crystal; space group; lab value; functional; result
orthorhombic RaGe; No. 63; -; r2SCAN; heat of formation -0.55 eV/atom
cubic Sc3YO6; No. 206; -; r2SCAN; "rigidity modulus 79 GPa; Young's modulus of elasticity 207 GPa"
CoNi3; P63/mmc; Co0.25Ni0.75 (alloy, Fm-3m): saturation moment per atom 0.89 μB; r2SCAN; magnetic moment 1.05 μB per atom
MnNiAs; Pnma; -; r2SCAN; volume per atom 13.9 A^3/atom
MnCo5Ga2; I4/mmm; -; r2SCAN; magnetic moment 1.31 μB per atom
infinite-layer CuSrO2; No. 123; CuSrO2 (Cmcm): density 5.32 g/cm³ (single crystal, X-ray density); r2SCAN; "ρ_calc 5.78 g/cm3; energy relative to competing phases 9 meV atom⁻¹; E_coh per atom 4.77 eV/atom"
hexagonal Al5Ba3; No. 194; -; r2SCAN; "rigidity modulus 23.2 GPa; Young's modulus of elasticity 57 GPa"
orthorhombic GaCo5Mn6; No. 47; -; r2SCAN; "rigidity modulus 100 GPa; Young's modulus of elasticity 246 GPa"
monoclinic Na3ScB2O6; No. 14; volume 11.13 Å³/atom (153 K, diffraction); r2SCAN; volume per atom 11.0 A^3/atom
tetragonal Al3FeMn2; No. 123; -; PBEsol; "rigidity modulus 105 GPa; Young's modulus of elasticity 258 GPa"
LiOsIr2; Imm2; -; r2SCAN; volume per atom 13.6 A^3/atom
cubic antimony trioxide (Sb2O3); No. 227; volume 17.10 Å³/atom (diffraction); r2SCAN; volume per atom 18.1 A^3/atom